Simulation summary

compound  space group  system  method  remark  result  measured
cubic InSc<sub>3</sub>  -  -  DFT-PBEsol  -  DOS near E<sub>F</sub> (about ±0.2 eV) 1.855 states/eV per atom; Fermi velocity averaged over the Fermi surface 1.668 10⁵ m/s; shear modulus (VRH average) 36.10 GPa; E<sub>VRH</sub> 91.78 GPa; elastic stiffness coefficient c<sub>11</sub> 102.0 GPa; elastic stiffness coefficient c<sub>12</sub> 49.28 GPa  -
intermetallic Mn<sub>3</sub>Ga  Pmm2, No. 25  under an applied pressure of 4 GPa  BEEF-vdW  -  DOS near E<sub>F</sub> (about ±0.2 eV) 1.051 states/eV per atom; Fermi velocity averaged over the Fermi surface 1.804 10⁵ m/s; spin polarization around the Fermi energy 10.43 %; maximum local spin moment 3.079 μB  Mn3Ga (I4/mmm) at ambient pressure: ordered moment = 3 μB (powder, for Mn, neutron diffraction)
CsCl-type InPd  -  (111)-plane biaxial strain: +3%, cell clamped out of plane  WC  -  DOS near E<sub>F</sub> (about ±0.2 eV) 0.399 states/eV per atom; Fermi velocity averaged over the Fermi surface 8.987 10⁵ m/s  -
Nb<sub>2</sub>Y<sub>2</sub>CSi<sub>2</sub>  C2/m, No. 12  -  OFR2  -  DOS near E<sub>F</sub> (about ±0.2 eV) 0.638 states/eV per atom  -
Ta4AlGe  I422  -  DFT-PBEsol  -  DOS near E<sub>F</sub> (about ±0.2 eV) 0.607 states/eV per atom  -
PtWSe4  R-3m  -  OFR2  -  DOS near E<sub>F</sub> (about ±0.2 eV) 0.238 states/eV per atom  -
intermetallic AgNiAl<sub>2</sub>  Pmma, No. 51  -  DFT-r2SCAN  -  DOS near E<sub>F</sub> (about ±0.2 eV) 0.298 states/eV per atom  -
LaAu2Cu2  I4/mmm  -  WC  -  DOS near E<sub>F</sub> (about ±0.2 eV) 0.442 states/eV per atom  -
ZrVS2Se2  P-6m2  -  DFT-HSE06  -  DOS near E<sub>F</sub> (about ±0.2 eV) 0.149 states/eV per atom; spin polarization around the Fermi energy 55.57 %; maximum local spin moment 1.427 μB  -
indium bismuth selenide In<sub>2</sub>BiSe  R-3m, No. 166  -  HSEsol  doubtful  DOS near E<sub>F</sub> (about ±0.2 eV) 0.316 states/eV per atom  -
LuMg2La  Fm-3m  -  SOGGA  -  DOS near E<sub>F</sub> (about ±0.2 eV) 1.022 states/eV per atom; Fermi velocity averaged over the Fermi surface 3.236 10⁵ m/s  -
Cd2ZnTi  P4/mmm, no. 123  at the lattice parameters of TiZnIn2  DFT-r2SCAN  -  DOS near E<sub>F</sub> (about ±0.2 eV) 0.600 states/eV per atom; Fermi velocity averaged over the Fermi surface 4.677 10⁵ m/s; spin polarization around the Fermi energy -23.59 %; maximum local spin moment 1.167 μB  -